Computed values

face-centered cubic germanium, at p = 1.5 GPa by GFN1-xTB (tight binding) → density of states within about 0.4 eV of the Fermi energy 0.441 states/eV per atom, enthalpy difference with respect to the cubic diamond structure 809.2 meV/atom
TaW<sub>2</sub>Mo [Pmmm, #47] by PET-MAD-S 1.6 (machine-learned potential) → V/N 16.3 Å3/atom
Ru<sub>2</sub>Ni<sub>2</sub>SiGe [P3m1, #156] by DFT (PBE) → density of states within about 0.2 eV of the Fermi energy 0.729 states/eV per atom
Fe<sub>4</sub>NiB<sub>2</sub>As [I4/mcm, #140] by DFT (PBE) → formation enthalpy -0.22 eV atom⁻¹
W<sub>2</sub>SSe<sub>3</sub> [P3m1, #156] by PBE+D3(BJ) → V/N 19.2 Å3/atom
SbTaC<sub>2</sub> [P6<sub>3</sub>mc, #186] by DFT (PBE) → formation enthalpy 0.61 eV atom⁻¹
Sr3Ga3Si2TaO14 [P321] by DFT (PBEsol) → bulk modulus 101 GPa
Zn<sub>2</sub>SO [Cm, #8], [001], [100] shear strain component = +1.5% by DFT (PBEsol) → mean NN distance 2.063 Å, minimum first-shell coordination distance d<sub>min</sub> of Zn 1.960 Å, longest center-to-vertex distance in the Zn coordination polyhedron 2.026 Å
HfPtS<sub>4</sub> [P2/m, #10] by revTPSS → conduction-band effective mass 0.43 m_e
HgMg<sub>2</sub>S<sub>2</sub>Se [P3m1, #156] by DFT (LDA) → elastic stiffness c13 38.95 GPa, elastic stiffness c33 79.66 GPa, elastic stiffness c44 14.06 GPa
Ga<sub>6</sub>P<sub>4</sub>SbAs [Cm, #8] by GFN1-xTB (tight binding) → VRH shear modulus G 33.83 GPa, VRH-averaged elastic modulus E 86.51 GPa, isotropic Poisson ratio (VRH) 0.279, calculated Vickers hardness (empirical relation) 5.109 GPa, longitudinal acoustic velocity (polycrystalline average) 5.046 km s⁻¹, polycrystalline shear wave velocity 2.796 km s⁻¹
CsKSe [F-43m, #216] by PET-OMAD-S+D3(BJ) (machine-learned potential) → bulk modulus 18 GPa
Li<sub>4</sub>GeSiS<sub>6</sub> [Cm, #8] by DFT (PBEsol) → theoretical band gap 2.22 eV
cesium selenide, free-standing 2D crystal by DFT (PBEsol) → CBM depth below vacuum 0.96 eV
Ta<sub>2</sub>Mo<sub>4</sub>CN<sub>5</sub> [P3m1, #156], (0001) in-plane biaxial strain of +1% by DFT (PBE) → out-of-plane strain normal to (0001) -0.496 %
Al<sub>2</sub>NP [Amm2, #38] by PBE+D3(BJ) → V/N 14.2 Å3/atom
TaSiC<sub>2</sub> [Pm, #6] by DFT (PBE) → density of states within about 0.4 eV of the Fermi energy 0.270 states/eV per atom
CsLuC<sub>2</sub>O<sub>6</sub> [C2/c, #15], +1% uniaxial deformation along [100] by DFT (r2SCAN) → strain energy 0.095 meV/atom, uniaxial normal stress (compression negative) 0.353 GPa
alpha-tin [Fd-3m, #227], (001) in-plane biaxial strain of -1.5% by PET-OMat-S (machine-learned potential) → lowest optical phonon frequency at Γ (imaginary shown as negative) 180.3 1/cm
Ni2GaSb [Pmn21], +2.4% biaxial strain in the (001) plane by DFT (PBEsol) → V/N 14.8 Å3/atom
zirconium nitride [P-6m2, #187] by optB86b-vdW → V/N 12.3 Å3/atom [lab value: ZrN (Fm-3m): volume = 11.99 Å³/atom (diffraction)]
tetragonal PbTiO3 [P4mm], -1% biaxial strain in the (110) plane by optB88-vdW → hole effective mass m<sub>h</sub>* harmonically averaged over directions 0.498 m_e, strain energy 1.818 meV/atom, mean in-plane stress σ<sub>∥</sub> (positive = tensile) -1.987 GPa
hafnium phosphide [P6<sub>3</sub>/mmc, #194] by DFT (LDA) → V/N 17.6 Å3/atom
silver copper sulfide [Pnma, #62], +0.5% uniaxial deformation along [010] by DFT (PBE) → hole effective mass m<sub>h</sub>* harmonically averaged over directions 0.517 m_e, strain energy 0.104 meV/atom, uniaxial normal stress (compression negative) 0.416 GPa